Computed values

According to r2SCAN+D3(BJ), C14H12O8S4 (P-1) (+2% equibiaxial strain in (001)) has a volume of 11.4 Å³ per atom. In the lab, unstrained C14H12O8S4 (P-1) shows a volume of 11.43 Å³/atom (100 K, diffraction).

According to optB88-vdW, ZrTa2S2Se4 (P3m1) has a density of states within about 0.2 eV of the Fermi level of 0.636 states/eV per atom.

At the CHGNet 0.3.0 (machine-learned potential) level, LaNi2Ge (Cmcm) (+1.6% equibiaxial strain in (001)) shows an energy relative to the unstrained cell of 2.037 meV/atom and a mean in-plane stress, positive in tension of 1.132 GPa.

According to SevenNet-l3i5 (machine-learned potential), Sb2TeO6 (Ccce) has a lowest optical phonon at the zone centre (negative if imaginary) of -154.5 cm⁻¹.

According to GGA-PBEsol, GdCoPbSi2 (Ama2) has a net magnetic moment of 1.38 μB per atom.

According to rev-vdW-DF2, NaHSe (Ama2) has a mean electron effective mass of 0.30 electron masses.

At the HSE12 level, C16H4F6P2Se2 (P-1) (pressurized to 1.5 GPa) shows a computed band gap of 2.07 eV.

According to r²SCAN, TaCrAl6 (P4/mmm) (remark: doubtful) has a shear modulus (Hill average) of 104.7 GPa, a Young's modulus (Hill average) of 244.1 GPa, an elastic constant C11 of 233.3 GPa, an elastic constant C12 of 84.65 GPa, an elastic constant C13 of 50.31 GPa and an elastic constant C33 of 259.8 GPa.